Calculated properties

w-AlN, (0001) in-plane biaxial strain of -2%; PET-MAD-S 1.6+D3(BJ) (machine-learned potential); volume: 10.0 Å³ per atom [experimental value: unstrained AlN (P63mc): volume 10.43 Å³/atom (diffraction)]
YHg in Pm-3m; revPBE; volume: 25.2 Å³ per atom [experimental value: volume 24.92 Å³/atom (diffraction)]
rock salt CaTe in Fm3̄m, at 0.5 gigapascals; r²SCAN; volume: 32.1 Å³ per atom [experimental value: CaTe (Fm-3m) at ambient pressure: volume 31.93 Å³/atom (diffraction)]
AlBNAs in R3m; GGA-PBEsol; elastic constant C33: 349.1 GPa; elastic constant C44: 70.77 GPa; Poisson's ratio (Hill average): 0.224; longitudinal speed of sound in a polycrystal: 8.273 km/s; transverse speed of sound in a polycrystal: 4.931 km/s; elastic Debye temperature: 702.2 K
BeZn2Se3 in I-4m2; DFT-LDA; volume: 19.8 Å³ per atom
CsCl-type ScAg; GGA-PBEsol; volume: 19.4 Å³ per atom [experimental value: volume 19.86 Å³/atom (diffraction)]
antiperovskite Ni₃InN; rev-vdW-DF2; density of states within about 0.2 eV of the Fermi level: 0.416 states/eV per atom
zinc blende SiC; HSE06@PBE; calculated smallest direct gap: 5.767 eV [experimental value: smallest direct gap 6.0 eV (3C, 298 K)]
Ga₃AlSb₄ in P4̄3m; PET-MAD-S 1.6 (machine-learned potential); volume: 29.1 Å³ per atom
antiperovskite Ti₃InC; GGA-PBEsol; density of states within about 0.2 eV of the Fermi level: 0.672 states/eV per atom; shear modulus (Hill average): 99.92 GPa; Young's modulus (Hill average): 247.8 GPa; elastic constant C11: 319.9 GPa; elastic constant C12: 78.55 GPa; elastic constant C44: 88.06 GPa
antifluorite Na₂Se, +3% axial strain along [001] at fixed cross-section; GW (G₀W₀@PBE); calculated band gap: 3.51 eV
ZnIn₂ in Fm3̄m; r²SCAN; resistivity at 300 K: 8.5 μΩ cm